When Nb3In [Pm-3n] (at 6 GPa) is calculated with r2SCAN+SOC, the density of states N(E) averaged over approximately E_F ± 0.2 eV is 1.413 states/eV per atom. When Y2Hf3TiIr4 [C222] is calculated with PBEsol, the bulk elastic modulus is 151 GPa. As measured, AgFeO2 (delafossite, R-3m) has a density of 6.39 g/cm³ (single crystal, Berman balance in toluene). We ran HSE06 on silver iron oxide [I-42d] and found that its ρ is 5.806 g/cm^3, its average nearest-neighbor distance is 1.997 Å, its a-axis lattice constant is 5.068 Å, its unit cell dimension c is 8.717 Å and its mean distance d_avg of the 2 nearest atoms from the O site is 1.868 Å. When Ge2TeSe4S2 [C2] (-2% strain applied along the [010] axis) is calculated with r2SCAN+rVV10, the lowest optical phonon frequency at Γ (imaginary shown as negative) is 64.17 1/cm. When SrMgAg [I4/mmm] is calculated with r²SCAN, the density of states N(E) averaged over approximately E_F ± 0.2 eV is 0.690 states/eV per atom, the direction-averaged Drude plasma frequency is 4.877 eV, the unscreened plasma energy in the basal plane is 5.501 eV, the Drude plasma frequency for light polarized along c is 3.293 eV, the ρ × λ (directional average) is 14.42 10⁻¹⁶ Ω m² and the ρ_0λ within the basal plane is 11.93 10⁻¹⁶ Ω m². We ran PBEsol on Rb2TlPO4 [Imm2] and found that its theoretical minimum direct energy gap is 3.818 eV. We ran mBJ on SrSbBiO6 [P312] (-3% uniaxial strain along [11-20]) and found that its theoretical minimum direct energy gap is 3.422 eV. In experiments on FeCr2S4 (Fd-3m) at ambient pressure, the volume is 17.83 Å³/atom (diffraction). We ran r²SCAN on iron thiochromite [C2/m] (6 GPa) and found that its cell volume per atom is 13.0 Å³/atom.